Simulation summary

formula & space group & system & theory & result & experiment \\
\hline
ordered W0.5Mo0.5Ge0.25Si1.75 & P4mm & +1.2% biaxial strain in the (001) plane & PBE & density of states within about 0.4 eV of the Fermi level 0.137 states/eV per atom; energy relative to the unstrained cell 5.532 meV/atom; mean in-plane stress, positive in tension 5.352 GPa & - \\
Ga3AlP3Sb & Pmm2 & - & LDA & hole mass (harmonic mean over directions) 0.200 m_e; shear modulus (Hill average) 45.73 GPa; Young's modulus (Hill average) 115.0 GPa & - \\
O8Ta3V & Immm & at 20 GPa & PBEsol & lattice constant a 5.745 Å; lattice constant b 6.683 Å; lattice constant c 6.606 Å; density 9.453 g/cm³; mean distance to the nearest neighbour 1.945 Å; mean distance from the V site to its 6 nearest neighbours 1.946 Å & - \\
rocksalt scandium monosulfide & Fm-3m & - & WC & volume 17.2 Å³ per atom & volume = 17.23 Å³/atom (diffraction) \\
ordered Al0.75Ga0.25N & Pm-3m & at 3 GPa & GW (G0W0@PBE) & computed band gap 3.46 eV & Al0.75Ga0.25N (alloy, wurtzite, P63mc): band gap = 5.25 eV (film, 300 K, deep-UV photoluminescence) \\
ordered Hf0.5Zr0.5C & P4/mmm & - & PBEsol & lattice constant a 3.282 Å; lattice constant c 4.640 Å; density 9.763 g/cm³; mean distance to the nearest neighbour 2.320 Å & - \\
Na2Ti2VO7 & P21/m & - & PBE+U & volume 12.4 Å³ per atom & - \\
2H-gallium phosphide & - & - & GW (G0W0@LDA) & computed smallest direct gap 2.089 eV & GaP (wurtzite, P63mc): band gap = 2.13 eV (nanostructure, 4 K) \\